{"compound": "GePtTe", "space_group": "#198", "method": "DFT-r2SCAN", "average volume per atom [Å³/atom]": 20.8}
{"compound": "B3Li", "space_group": "#191", "method": "DFT-r2SCAN", "average volume per atom [Å³/atom]": 10.4}
{"compound": "H4Ir2LaY", "space_group": "#38", "method": "DFT-r2SCAN", "average volume per atom [Å³/atom]": 13.1}
{"compound": "Na2Sb2Sn", "space_group": "#122", "method": "r²SCAN+rVV10", "average volume per atom [Å³/atom]": 32.0}
{"compound": "Al2IrRh", "space_group": "#225", "method": "DFT-r2SCAN", "average volume per atom [Å³/atom]": 13.3}
{"compound": "Lu2O2S", "space_group": "#164", "method": "HSE06+D3", "average volume per atom [Å³/atom]": 15.0}
{"compound": "NbS2Tl", "space_group": "#194", "method": "DFT-r2SCAN", "average volume per atom [Å³/atom]": 22.4}
{"compound": "NaGa2", "space_group": "Imma", "method": "DFT-r2SCAN", "average volume per atom [Å³/atom]": 20.3}
{"compound": "MgSO4", "space_group": "I41/amd", "method": "DFT-r2SCAN", "average volume per atom [Å³/atom]": 10.2, "observed": "MgSO4 (Pnma): volume = 11.35 Å³/atom (diffraction)"}
{"compound": "BaCaLu2F10", "space_group": "I4/mmm", "method": "DFT-r2SCAN", "average volume per atom [Å³/atom]": 13.4}
{"compound": "GeO8Zr3", "space_group": "#215", "method": "DFT-r2SCAN", "average volume per atom [Å³/atom]": 10.8, "observed": "GeO8Zr3 (I-42m): volume = 10.91 Å³/atom (diffraction)"}
{"compound": "Ca2Nb2O7", "space_group": "#9", "method": "DFT-r2SCAN", "average volume per atom [Å³/atom]": 12.9, "observed": "Ca2Nb2O7 (Pna21): volume = 12.72 Å³/atom (diffraction)"}
{"compound": "orthorhombic RhSi", "method": "DFT-r2SCAN", "average volume per atom [Å³/atom]": 13.7, "observed": "RhSi (P21/c): volume = 13.04 Å³/atom (diffraction)"}
{"compound": "Ge5PbTe6", "space_group": "#8", "method": "r²SCAN+rVV10", "average volume per atom [Å³/atom]": 28.7}
{"compound": "KTl2", "space_group": "P63/mmc", "method": "DFT-r2SCAN", "average volume per atom [Å³/atom]": 33.8}
{"compound": "CaF", "space_group": "#129", "method": "DFT-r2SCAN", "average volume per atom [Å³/atom]": 21.6}
{"compound": "GaInO6U", "space_group": "#149", "method": "DFT-r2SCAN", "average volume per atom [Å³/atom]": 12.1}
{"compound": "BrKO3", "space_group": "#160", "method": "DFT-r2SCAN", "average volume per atom [Å³/atom]": 16.9, "observed": "volume = 16.95 Å³/atom (diffraction)"}
{"compound": "LiO3Ti3", "space_group": "#221", "system": "spin-unpolarized", "method": "DFT-r2SCAN", "average volume per atom [Å³/atom]": 10.1}
{"compound": "F4MgSr", "space_group": "#36", "method": "DFT-r2SCAN", "average volume per atom [Å³/atom]": 13.3, "observed": "F4MgSr (P21): volume = 13.31 Å³/atom (298 K, diffraction)"}
{"compound": "BiF7Hg2Pb", "space_group": "#63", "method": "DFT-HSE06", "average volume per atom [Å³/atom]": 20.4}
{"compound": "KLiSe", "space_group": "#194", "method": "r²SCAN+rVV10", "average volume per atom [Å³/atom]": 25.1, "observed": "KLiSe (P4/nmm): volume = 24.62 Å³/atom (diffraction)"}
{"compound": "H6K2NiTi", "space_group": "#123", "method": "r²SCAN+rVV10", "average volume per atom [Å³/atom]": 11.2}
{"compound": "Cl2O2PtS2Tm2", "space_group": "#164", "method": "vdW-DF-cx", "average volume per atom [Å³/atom]": 18.9}